compound, space group, case, method, remark, result, experimental value
potassium iodide, "Pm-3m, no. 221", -, LDA, -, volume per atom 35.2 Å³/atom, KI (Fm-3m): volume = 44.09 Å³/atom (diffraction)
ordered GeS0.5Se0.5, "P2_1/m, no. 11", "+1.5% uniaxial strain along [010], other dimensions held", rev-vdW-DF2, doubtful, m_e* 0.26 m_0, -
HfZr3C3N, "R3m, no. 160", -, PET-OMAD-S (machine-learned potential), without LO-TO splitting, highest Γ-point phonon frequency 660 cm-1, -
rocksalt tantalum(III) nitride, -, -, r²SCAN, -, volume per atom 10.6 Å³/atom, TaN (P6/mmm): volume = 11.28 Å³/atom (diffraction)
CsCl-type CoSi, Pm-3m, -, PBE, -, ΔH_f -0.41 eV per atom, "CoSi (FeSi type, P213): formation enthalpy = -24 kcal/mol, or -0.52 eV/atom"
Fe7Co4Ni3, "P4/mmm, no. 123", -2.25% uniaxial strain along [001], PBEsol, -, volume per atom 11.0 Å³/atom, -
HfMo2N3, "P-3m1, no. 164", -, PBEsol, -, volume per atom 10.4 Å³/atom, -
lead oxymolybdate, "C2/m, no. 12", -2% uniaxial strain along [010], r²SCAN, -, theoretical VBM–CBM gap 2.98 eV, "unstrained Pb2MoO5 (C2/m): band gap = 4.25 eV (single crystal, optical absorption edge)"